At the PET-OMat-S+D3(BJ) (machine-learned potential) level, W2SnS3Se3 (Cm) (+0.8% biaxial strain in the (001) plane) shows a mean atomic volume of 20.8 Å³ per atom. At the TM level, Al4PN3 (Pm-3m) shows a mean atomic volume of 10.3 Å³ per atom. At the hybrid DFT (HSE06) level, RhZnSn (F-43m) shows a C44 of 28.41 GPa, a ν (Hill average) of 0.400, a longitudinal sound speed in the polycrystalline material of 4.262 km s⁻¹, a S-wave velocity of the polycrystalline material of 1.744 km s⁻¹ and a θ_D^el of 221.3 K. At the SOGGA11-X level, Mg2AsP7 (P1) shows a calculated band gap of 2.61 eV. According to HISS, Ag4Al3 (Immm) (+1% equibiaxial strain in (001)) has an electronic DOS in a window of about ±0.2 eV centered on the Fermi energy of 0.226 states/eV per atom, an E_strain of 1.451 meV atom⁻¹ and an average in-plane stress (tensile positive) of 1.241 GPa. According to DFT (r2SCAN), ScInSe2 (P6_3/mmc) has a wavenumber of the lowest-lying optical phonon at the Brillouin zone centre (negative if imaginary) of 35.39 1/cm. At the hybrid DFT (HSE06) level, rutile niobium dioxide (P4_2/mnm) (lattice parameters set to MoO2 values) (remark: without LO-TO splitting) shows a highest optical phonon frequency at Γ of 612 1/cm. According to DFT (r2SCAN), B1 magnesia (uniaxial strain ∥ [110]: -0.8%) has an E_strain of 0.623 meV atom⁻¹ and a uniaxial stress (+ tensile, − compressive) of -2.706 GPa. At the DFT (r2SCAN) level, Pt3Sn4 (C2/m) shows a ρ_calc of 12.04 g/cm³, a mean nearest-neighbour distance of 2.692 Å, a lattice constant a of 12.70 Å, a lattice constant b of 4.217 Å, a lattice parameter c of 5.652 Å and a conventional unit cell angle β of 105.0 degrees. According to DFT (LDA), Ba4SSe3 (P4/mmm) has a C33 of 108.2 GPa, a C44 of 16.43 GPa, a ν (Hill average) of 0.265, a longitudinal sound speed in the polycrystalline material of 3.958 km s⁻¹, a S-wave velocity of the polycrystalline material of 2.239 km s⁻¹ and a θ_D^el of 229.9 K. According to DFT (r2SCAN), HfCuGe (P4/nmm) has an electronic DOS in a window of about ±0.2 eV centered on the Fermi energy of 0.311 states/eV per atom, a free-carrier plasma energy averaged over all directions of 4.997 eV, an ω_p (basal plane) of 5.029 eV, a Drude plasma energy ħω_p along the c axis of 4.931 eV, a ⟨ρλ⟩ (orientational average) of 13.95 10⁻¹⁶ Ω m² and a (ρλ)_ab of 14.15 10⁻¹⁶ Ω m². According to PET-MAD-S 1.6+D3(BJ) (machine-learned potential), AuGaTe2 (I-42d) (lattice parameters set to AuInTe2 values) (remark: without LO-TO splitting) has a highest optical phonon frequency at Γ of 167 1/cm. According to DFT (r2SCAN), In4PSb3 (R3m) has a wavenumber of the lowest-lying optical phonon at the Brillouin zone centre (negative if imaginary) of 29.99 1/cm. According to r2SCAN+D3(BJ), InSnO3 (P-31m) (remark: without LO-TO splitting) has a highest optical phonon frequency at Γ of 719 1/cm. At the DFT (PBEsol) level, Sr4Zr3PbO12 (P-1) shows a direction-averaged optical dielectric constant of 4.854 and a zero-frequency electronic refractive index (directional average) of 2.203. At the r2SCAN+D3(BJ) level, ZrP2O6F2 (P-3m1) (+3% equibiaxial strain in (0001)) shows a lattice constant a of 5.624 Å, a ρ_calc of 3.216 g/cm³, a mean nearest-neighbour distance of 1.575 Å, a minimum first-shell distance around O of 1.516 Å, a largest O–ligand distance in the first coordination shell of 1.516 Å and an ε_zz (z normal to the (0001) plane) of -6.792 %. According to MVS, PdIn2 (Fm-3m) has an electronic DOS in a window of about ±0.2 eV centered on the Fermi energy of 0.361 states/eV per atom and an avg. Fermi velocity v_F of 12.45 10⁵ m/s. At the DFT (PBEsol) level, lanthanum disulfide (Immm) shows a total (electronic + ionic) dielectric constant of 14.6. According to DFT (PBEsol), scandium monosulfide (P-6m2) has a mean atomic volume of 17.4 Å³ per atom. As measured, ScS (Fm-3m) has a volume of 17.23 Å³/atom (diffraction). At the DFT (r2SCAN) level, ZrNiCuAl (P-6m2) shows a phonon-limited in-plane resistivity ρ_ab at room temperature of 37.59 micro-ohm cm, a ρ_c (phonon-limited, 300 K) of 148.2 micro-ohm cm, an electron-phonon coupling constant λ of 0.533 and an electron MFP at room temperature of 3.946 nm. At the PET-OMat-S (machine-learned potential) level, V2Pd8NiRu (C2/m) (uniaxial [010] strain of +2.4%, laterally clamped) shows a wavenumber of the lowest-lying optical phonon at the Brillouin zone centre (negative if imaginary) of -73.97 1/cm. At the HSE06+D3(BJ) level, Hf5S3Se5Te2 (P3m1) (+3% equibiaxial strain in (0001)) shows a calculated smallest direct gap of 0.923 eV. At the PET-OMat-S (machine-learned potential) level, NbWSi (Pnma) shows a wavenumber of the lowest-lying optical phonon at the Brillouin zone centre (negative if imaginary) of 78.06 1/cm. At the rVV10 level, ZrSn2Se6 (R-3) shows an electronic DOS in a window of about ±0.2 eV centered on the Fermi energy of 0.344 states/eV per atom.